Calculated properties

## S1 Se1 W1 (P-3m1, No. 164), isolated sheet, 1 monolayer
HSE06@PBE results
remark: doubtful
electron affinity: 2.9 eV

## half-Heusler HfPdSn (F-43m)
r2SCAN results
lattice constant a: 6.318 Å
expt.: a = 6.299 Å (diffraction)

## Al2 Zn1 (P-3m1, No. 164), indium on the aluminum site (next to 12 Al), substitution level 1/16
PBEsol results
substitution energy: 0.7 eV

## InGaS2 (P-3m1), sheet, 1 layer
r2SCAN+D3(BJ) results
hole mass (harmonic mean over directions): 3.501 m_e

## C1 Si1 (Cmc2_1, No. 36), nitrogen on the carbon site (site 1 of 2), -1% equibiaxial strain parallel to (10-10), N doping level 6.25%
PBEsol results
lattice constant a: 3.053 Å
lattice constant b: 5.364 Å
lattice constant c: 9.993 Å
mean distance from the doped site to its 4 nearest neighbours: 1.910 Å
change in volume per atom: 0.038 %

## Na2ClBr (R-3m), (11-20) surface, 11.9 Å film
r2SCAN results
electron affinity: 1.6 eV

## Ga1 Li1 S2 (Pmn2_1, No. 31), (100) facet, slab thickness = 5.7 Å
MACE-MPA-0+D3(BJ) (machine-learned potential) results
surface energy: 0.6 J/m2

## Ba2 O6 Sb1 V1 (Pm, No. 6)
r2SCAN results
remark: doubtful: it includes the strain energy of another functional's geometry
energy of formation: -2.4 eV/atom

## Mg1 Te2 Zn1 (P3m1, No. 156), neutral magnesium vacancy, cell size N_atoms = 36
PBEsol results
mean outward shift of the defect site's first shell of neighbours: -0.301 Å
largest shift of a host atom: 0.343 Å

## Cd1 Sb2 Sn1 (R3m, No. 160)
PBE results
density of states within about 0.4 eV of the Fermi level: 0.227 states/eV per atom

## Hf3 S1 Se5 (P31m, No. 157)
revPBE results
remark: doubtful: it includes the strain energy of another functional's geometry
energy of formation: -1.3 eV/atom

## Y4NiPt3Sb4 (P-43m)
r2SCAN+rVV10 results
bulk modulus: 108 GPa

## Ge4 Se3 Sn2 Te3 (Cm, No. 8)
SevenNet-l3i5 (machine-learned potential) results
energy of formation: -0.2 eV/atom

## Al4 Cu1 Ru1 (P4/mmm, No. 123), (101) facet, slab thickness = 13.4 Å
LDA results
calculated band gap: 0.0 eV

## Hf1 N2 Zr1 (P-6m2, No. 187), (11-20) facet, slab thickness = 7.9 Å
PBEsol results
surface energy: 2.8 J/m2

## Al1 Au2 Mg1 (P6_3/mmc, No. 194), (10-10) facet, slab thickness = 11.5 Å
PBE+D3 results
remark: doubtful: it includes the strain energy of another functional's geometry
surface energy: 1.8 J/m2

## Ag1 Co1 (P-6m2, No. 187), (11-20) facet, slab thickness = 5.3 Å
PBE results
remark: doubtful: it includes the strain energy of another functional's geometry
surface energy: 1.2 J/m2

## Co1 Fe1 (Cmmm, No. 65), (100) facet, slab thickness = 7.1 Å
r2SCAN results
net moment: 2.4 μB/atom

## rutile HfO2 (P42/mnm), (001) surface, 9.7 Å film
HSE06@PBE results
ionization energy: 7.3 eV

## Ge5 Sn1 (P3m1, No. 156), manganese on the tin site, substitution level 1/4
PBE results
remark: doubtful
density of states within about 0.4 eV of the Fermi level: 0.172 states/eV per atom
spin polarisation near the Fermi level: 28.13 %

## thortveitite (Sc2Si2O7), (110) facet, slab thickness = 5.1 Å
LDA results
electron affinity: 3.7 eV

## Mo1 Se2 Te2 W1 (Cm, No. 8), isolated sheet, 1 monolayer
LDA results
remark: doubtful: it includes the strain energy of another functional's geometry
energy of formation: -0.4 eV/atom

## Cs2ZnCdCl3Br3 (P3m1)
LAK results
calculated band gap: 4.1 eV

## rock-salt AlAs (Fm-3m, No. 225), (001) facet, slab thickness = 13.3 Å
PBE results
surface energy: 0.4 J/m2

## N3 Sc2 Y1 (Immm, No. 71), (010) facet, slab thickness = 4.7 Å
revPBE results
calculated smallest direct gap: 0.548 eV

## Ag1 Al2 Ni1 (R-3m, No. 166), (11-20) facet, slab thickness = 5.6 Å
PBE results
work function: 4.2 eV

## Ge2 O8 Ti1 Zr1 (I-4, No. 82)
HSEsol results
calculated band gap: 4.3 eV

## Co1 Fe1 Ni1 (P3m1, No. 156), neutral cobalt antisite on the iron site, cell size N_atoms = 27
r2SCAN results
density of states within about 0.4 eV of the Fermi level: 0.965 states/eV per atom
spin polarisation near the Fermi level: -72.91 %
net spin moment of the cell: 47.57 μB
largest spin moment on one atom: 2.918 μB

## O3 Sc2 (C2/m, No. 12), (100) facet, slab thickness = 11.3 Å
r2SCAN results
ionization energy: 6.8 eV

## Al1 O3 Y1 (R-3c, No. 167), (11-20) facet, slab thickness = 7.9 Å
PBEsol results
surface energy: 1.4 J/m2

## N1 Nb1 Ta1 (P3m1, No. 156)
PBEsol results
lowest optical phonon at the zone centre (negative if imaginary): 136.6 cm⁻¹

## Mo1 Se4 Te4 W3 (Cm, No. 8)
PET-OMat-S+D3(BJ) (machine-learned potential) results
shear modulus (Hill average): 32.38 GPa
Young's modulus (Hill average): 80.31 GPa